Computed values

According to PBEsol, B2 ruthenium aluminide has a C44 of 136.5 GPa, a Voigt-Reuss-Hill Poisson ratio ν_VRH of 0.279, an aggregate compressional wave velocity VP of 6.797 km/s, a transverse sound velocity vt of the polycrystalline aggregate of 3.766 km/s and an elastic-constant Debye temperature TD of 528.0 K. Experimentally, RuAl (Pm-3m) has a Poisson's ratio of 0.28 (polycrystal, experimental column of Table 8).
At the PBEsol level, Bi1 Na1 O6 Ti1 Zr1 (Cm) (remark: doubtful: it includes the strain energy of another functional's geometry) shows a formation energy from the elements of -2.47 eV atom⁻¹.